| formula | symmetry | theory | remark | highest phonon wavenumber at q = 0 (without LO–TO splitting) [cm^-1] | experiment |
|---|---|---|---|---|---|
| delafossite silver indium oxide | - | MACE-MPA-0 (machine-learned potential) | without LO-TO splitting | 522 | highest zone-centre phonon = 614 cm⁻¹ (3-layer polytype, powder, Raman) |
| tetragonal FeRh4ZnPb2 | No. 123 | r2SCAN meta-GGA | without LO-TO splitting | 199 | - |